Calculated properties

## trigonal BaTaAg in P3̄m1
DFT (r2SCAN) results
remark: the magnetic order is undecided
magnetic moment per atom: 0.01 μ_B/atom

## Ba3Cd2Sc2As2O5 in I4/mmm
hybrid DFT (HSE06) results
calculated band-gap energy: 2.05 eV

## orthorhombic Ba₂GeTe₂Se₂ in Pnma
G0W0 from r2SCAN (with r2SCAN's spin-orbit coupling added) results
calculated E_g^dir (G0W0+SOC): 2.20 eV
calculated offset of the smallest direct gap above the band gap in G0W0 with SOC: 0.00 eV

## Sn2OS3 in I41/acd
r2SCAN+rVV10 results
magnetic moment per atom: 0.00 μ_B/atom

## BaSi2 in Pbcm
LAK results
crystallographic density D_x: 3.30 g cm⁻³
formation energy ΔE_cp relative to the most competing phases: 40 meV/atom
measured: BaSi2 (orthorhombic BaSi2 type, Pnma): density = 3.54 g/cm³

## tetragonal AlPO₄ in I4/m, compare: structure
DFT (LDA) results
DFT-LDA bandgap E_g: 2.34 eV
measured: AlPO4 (phase not stated): optical gap = 8.1 eV

## cubic Zn₂Co₃IrS₈ in P4₃32
DFT (r2SCAN) results
magnetic moment per atom: 0.00 μ_B/atom

## monoclinic TiTe₃ in P2₁/m
r2SCAN+rVV10 results
K_0: 36 GPa

## monoclinic Ti₄Ru₃Cu₃ in P2₁/m
DFT (r2SCAN) results
formation energy: -0.53 eV atom⁻¹

## NaMnO2 in P21/c
r2SCAN+U results
maximum local magnetic moment: 3.33 Bohr magnetons
J_s: 0.00 T
E(lowest non-FM order) − E(FM): -22 meV per magnetic atom
measured: NaMnO2 (C2/m): ordered moment = 2.92 μB (for Mn)

## cubic NaHgSb in F4̄3m
r2SCAN+rVV10 results
crystallographic density D_x: 7.24 g cm⁻³
formation energy ΔE_cp relative to the most competing phases: 24 meV/atom
E_coh: 1.87 eV atom⁻¹
density of states at the Fermi level: 0.05 per eV per atom

## monoclinic Na₅Cd₂InZr₂O₁₀ in C2
G0W0 with the Wannier-Mott model (from r2SCAN) results
energy of the lowest-lying direct excitonic state at the G₀W₀+BSE level: 4.24 eV

## tetragonal ZnTiN₂ in P4̄m2
DFT (r2SCAN) results
magnetic moment per atom: 0.00 μ_B/atom

## tetragonal ZnIn₂SiN₄ in P4̄2m
DFT (r2SCAN) results
magnetic moment per atom: 0.00 μ_B/atom

## monoclinic Ti₂CrCoAs₂ in P2₁/m, double counting: fixed, bands: pbesol, kelvin: 600
PBEsol+DMFT at 600 K with a fixed double counting results
magnetic-ion contribution to the states at the poorer edge of the DMFT gap (0 if there is no gap or a wide band sets it): 0.00 %

## orthorhombic BiFe₄SbO₉ in Pmc2₁
r2SCAN+U results
crystallographic density D_x: 5.71 g cm⁻³